Crystal  Space group  Case  Method  Result  experiment
AuScS2  R-3m  -  G0W0@r²SCAN, with spin-orbit coupling where it matters, at 300 K  G0W0 hole density-of-states effective mass 0.59 m0  -
Sc2FeCu  Fm-3m  (1 1 0)-oriented surface  r2SCAN meta-GGA  E_surf 1.43 J/m²  -
SnGe2Te3  Cm  -  strained cells' levels (r²SCAN, without spin-orbit coupling)  CBM deformation potential E_def 3.5 eV  -
BiGaO3  Cm  -  r2SCAN meta-GGA  density ρ 8.33 g/cc; ΔE vs. competing phases 28 meV per atom; cohesive energy per atom 4.40 eV atom⁻¹  -
TlCu2NbS4  Ama2  -  HSE06 hybrid DFT  calculated bandgap energy 2.64 eV  -
Cs3RbHf2O6  Ama2  -  r2SCAN meta-GGA  average volume per atom 21.0 A^3/atom  -
NaAlSi3As2  R3m  -  HSE06 hybrid DFT  calculated E_g^dir 0.77 eV  -
InGaS2  Pnma  -  r²SCAN+rVV10  calculated bandgap energy 2.06 eV  -
Sc3Si5  Fdd2  -  r2SCAN meta-GGA  density ρ 3.36 g/cc; ΔE vs. competing phases 32 meV per atom; cohesive energy per atom 5.05 eV atom⁻¹; electronic density of states at the Fermi level N(E_F) 0.34 per eV per atom  -
Ba2BiMgO6  Fm-3m  -  r2SCAN meta-GGA  density ρ 6.90 g/cc; ΔE vs. competing phases 69 meV per atom; cohesive energy per atom 4.69 eV atom⁻¹; electronic density of states at the Fermi level N(E_F) 0.55 per eV per atom  -
Mg2Ni9Zn2Ga6  R-3m  -  r2SCAN meta-GGA  density ρ 7.42 g/cc; ΔE vs. competing phases 9 meV per atom; cohesive energy per atom 3.77 eV atom⁻¹; electronic density of states at the Fermi level N(E_F) 0.42 per eV per atom  -
CuGaO2  Pna21  -  r²SCAN+U  heat of formation -1.48 eV atom⁻¹  -
YF3  P-3c1  -  r2SCAN meta-GGA  average volume per atom 11.5 A^3/atom  YF3 (Pnma): volume = 11.96 Å³/atom (diffraction)
AgAuZn2  P21  -  r2SCAN meta-GGA  bulk elastic modulus 113 GPa  -
CuC2H6SeCl  P21/c  (1 1 -1)-oriented surface  r²SCAN+rVV10  E_surf 0.19 J/m²  -
MgZrH4  R-3m  -  r2SCAN meta-GGA  average volume per atom 8.9 A^3/atom  -
Nb6N7  R-3  -  DFT (PBEsol)  net magnetic moment μ 0.00 μB/atom  -
ThIrPd2  P4/mmm  spin-orbit: if heavy  the Boltzmann equation for a metal (r²SCAN, scaled by Ziman's formula, with PBEsol's spin-orbit correction)  phonon-limited resistivity at 77 K from the Ziman formula (r2SCAN, including any spin-orbit correction) 4.12 uOhm cm  -
Ti3W  Fm-3m  -  r2SCAN meta-GGA  average volume per atom 16.5 A^3/atom  -
CdAlBiTe  R3m  temperature: 300  r²SCAN+rVV10  r2SCAN Boltzmann-transport lattice thermal conductivity κ_l along the best-conducting direction at room temperature 6.53 W/(m K); κ_L (avg., isotopically pure, 300 K, r2SCAN-BTE) 6.34 W/(m K); fractional four-phonon contribution to the inverse lifetime of heat-carrying phonons at room temperature from Boltzmann transport theory at the r2SCAN level 26.4 %; mean free path above which phonons carry half of the heat at room temperature (Boltzmann transport, r²SCAN) 92.0 nm; r2SCAN phonon thermal conductivity in the a direction at room temperature from Boltzmann transport theory 6.53 W/(m K); BTE-calculated b-direction phonon thermal conductivity κ_ph at room temperature in r2SCAN 6.53 W/(m K)  -
HfZrN2  P4/mmm  -  anisotropic Eliashberg theory in r²SCAN  Tc within anisotropic Migdal-Eliashberg theory at the r2SCAN level 13.7 K  -
Sc3RhO6  R-3  -  r2SCAN meta-GGA  heat of formation -3.11 eV atom⁻¹  -
GdBiFe2O6  R3  -  r2SCAN meta-GGA  heat of formation -2.09 eV atom⁻¹  -
RbAuAl2Te4  P1  -  r2SCAN meta-GGA  calculated bandgap energy 2.20 eV  -
Ti2NbRe  F-43m  -  r2SCAN meta-GGA  average volume per atom 16.4 A^3/atom  -
Zn2AsI  Pna21  temperature: 300  r²SCAN+rVV10  c-axis κ_lat at room temperature from first-principles Boltzmann transport (r²SCAN) 0.86 W/(m K)  -
BeAl2SnP4  I-4  -  r2SCAN meta-GGA  bulk elastic modulus 84 GPa  -
PtSnSe  Pca21  gap: HSE06, wavelength: 589, thickness: 500  r²SCAN+rVV10  calculated Kane energy at the minimum direct band gap 0.13 eV  -
Hf3InN  Cmcm  -  r2SCAN meta-GGA  heat of formation -0.96 eV atom⁻¹  -
Ba2C6F3  P-3m1  -  r2SCAN meta-GGA  density ρ 4.72 g/cc; ΔE vs. competing phases 9 meV per atom; cohesive energy per atom 6.51 eV atom⁻¹; electronic density of states at the Fermi level N(E_F) 0.16 per eV per atom  -
InSn4  P6/mmm  -  DFT (PBEsol)  shear modulus G 19 GPa; modulus of elasticity 50 GPa  -
Cu3Ga2CrO6  P63/mcm  -  r²SCAN+U  heat of formation -1.65 eV atom⁻¹  -